Computed values

compound & space group & case & experiment & theory & remark & result \\
\hline
SrBi₂O₆ & P3̄1m & (101̄1) surface & - & r²SCAN & - & surface energy γ 0.78 J/m^2 \\
InSiSe₃ & P3̄1m & - & - & r²SCAN & - & mean atomic volume 26.2 Å3/atom \\
antiperovskite Ca₃SnO & - & As at the O position & - & the study of a defect (r2SCAN, against HSE06's band edges) & - & defect formation energy at mid-gap under the most favorable growth conditions 2.29 eV \\
lanthanum(III) sulfide & Pnma & - & volume = 25.78 Å³/atom (diffraction) & HSE06 & - & mean atomic volume 25.0 Å3/atom \\
tetragonal spinel manganese orthotitanate & - & - & formation enthalpy = -1750 kJ/mol (tetragonal, 298 K) & r2SCAN+U & - & formation energy from the elements -2.59 eV atom⁻¹ \\
ScZr2Bi & I-4 & - & - & r²SCAN & - & volumetric mass density 7.44 g cm⁻³; decomposition energy ΔE_d (compound minus competing phases) 67 meV atom⁻¹; cohesion energy 4.81 eV atom⁻¹; density of states at the Fermi energy 0.84 per eV per atom \\
NaSbTe₂ & R3̄m & - & - & r2SCAN+rVV10 & - & donor level depth E_C − E_D (hydrogenic model) 1.4 meV; effective donor Bohr radius a_D 110.0 angstrom; static relative permittivity ε_r screening a point charge 52.2 \\
half-Heusler TiPtSn & F4̄3m & (110) surface, against: CdTe & - & r2SCAN+rVV10 & - & depth of the valence band maximum below the vacuum level in semilocal DFT 4.80 eV; electron affinity (semilocal DFT) 3.82 eV \\
Nb₃S₄ & P6₃/m & (123̄0) surface & - & r²SCAN & - & surface energy γ 0.94 J/m^2 \\
Pd₇Te₃ & C2/m & - & - & r²SCAN & - & G 24 GPa; E-modulus 66 GPa \\
MoSi2-type Ti2Zn & I4/mmm & (103) surface & - & r²SCAN & - & surface energy γ 2.03 J/m^2 \\
Cu₁₆Zn₇CrSn₈S₃₂ & C2 & - & - & HSEsol & the magnetic order is undecided & largest atomic magnetic moment 3.29 μ_B; μ_0M_s 0.04 T \\
Ba₃HfTa₄O₁₅ & Pc & - & - & r2SCAN+rVV10 & - & G 91 GPa; E-modulus 232 GPa \\
ScVSi & Pmmn & - & - & r2SCAN+rVV10 & - & mean atomic volume 16.4 Å3/atom \\
Zr₅CuIn₃ & P6̄2m & - & - & r²SCAN & - & formation energy from the elements -0.33 eV atom⁻¹ \\
Y27SiB53 & P-6m2 & - & - & r²SCAN & - & magnetization M 0.00 μB per atom \\